{"compound": "Ti₄Nb₂Mo", "system": "(001) thin film, about 12 Å thick ({11-20} on the underlying hexagonal axes), with Ta for the outermost Nb", "method": "v2-sregTM", "E_vac − EF [eV]": 4.12}
{"compound": "Na₅H₄F", "space_group": "#166", "system": "neutral Na self-interstitial (Naᵢ), 30-atom cell, from the pure elements", "method": "r²SCAN+D4", "defect formation energy [eV]": 3.47}
{"compound": "Ga₂Al₃InN₆", "space_group": "#1", "method": "MACE-MPA-0+D3(BJ) (machine-learned potential)", "V/N [Å3/atom]": 11.5}
{"compound": "GaAlO₃", "space_group": "#11", "method": "SCAN", "calculated energy band gap [eV]": 4.13, "measured": "GaAlO3 (alloy, R-3c): band gap = 6.45 eV (film, XPS energy-loss onset)"}